{"compound": "La-Ir-Al compound LaIrAl", "space_group": "P-62m", "method": "DFT (PBEsol)", "K0 [GPa]": 111}
{"compound": "Ba2AgCuP2", "space_group": "P-6m2", "method": "DFT (PBEsol)", "K0 [GPa]": 62}
{"compound": "CsLi2SbBr6", "space_group": "R-3", "method": "PET-MAD-S 1.6 (machine-learned potential)", "K0 [GPa]": 13}
{"compound": "alpha-SnS", "system": "under 1.5 GPa", "method": "r2SCAN meta-GGA", "K0 [GPa]": 36, "experiment": "SnS (Pnma): bulk modulus = 36.6 GPa (synchrotron powder XRD under pressure)"}
{"compound": "ZrTi2Se3H3I3", "space_group": "Cm", "method": "PET-OMAD-S+D3(BJ) (machine-learned potential)", "K0 [GPa]": 55}
{"compound": "TiSiSb", "space_group": "P4/nmm", "method": "PET-MAD-S 1.6 (machine-learned potential)", "K0 [GPa]": 103}
{"compound": "Nb-Au-Ag compound NbAu2Ag", "space_group": "P4/mmm", "method": "DFT (PBEsol)", "K0 [GPa]": 164}
{"compound": "Cs3FCl2", "space_group": "P-3m1", "method": "SevenNet-0 (machine-learned potential)", "K0 [GPa]": 15}
{"compound": "Ge2SnS2Te", "space_group": "P3m1", "method": "PET-MAD-S 1.6 (machine-learned potential)", "K0 [GPa]": 28}
{"compound": "ZrGe3Si2N8", "space_group": "R-3m", "method": "DFT (PBEsol)", "K0 [GPa]": 233}
{"compound": "V-Pt-Zn compound VPt3Zn2", "space_group": "P4/mmm", "method": "PET-OMat-S (machine-learned potential)", "K0 [GPa]": 185}
{"compound": "Ba4Si3O10", "space_group": "I4/mmm", "method": "DFT (PBEsol)", "K0 [GPa]": 136}
{"compound": "yttrium scandium indium nitride (YScInN3)", "space_group": "P2/m", "method": "DFT (PBEsol)", "K0 [GPa]": 184}
{"compound": "strontium lutetium copper sulfide (SrLuCuS3)", "space_group": "Cmcm", "method": "PET-OMAD-S (machine-learned potential)", "K0 [GPa]": 57}
{"compound": "Al3InP2AsSb", "space_group": "P1", "method": "DFT (PBEsol)", "K0 [GPa]": 69}
{"compound": "Al3As2P", "space_group": "Imm2", "method": "DFT (PBEsol)", "K0 [GPa]": 77}